| compound | symmetry | expt. | theory | result |
|---|---|---|---|---|
| Ca2Sn2Se3Te3 | #8 | - | DFT-LDA | computed Eg 0.00 eV |
| ZrAu2 | #139 | - | PET-OMat-S (machine-learned potential) | cell volume per atom 19.0 Å^3/atom |
| rock salt indium(III) nitride | - | InN (P63mc): volume 15.39 Å³/atom (diffraction) | PET-OMAD-S (machine-learned potential) | cell volume per atom 12.6 Å^3/atom |
| nickeline (nickel arsenide) | #194 | - | rVV10 | density of states N(E) averaged over approximately EF ± 0.2 eV 0.590 states/eV per atom; average vF 5.353 10⁵ m/s |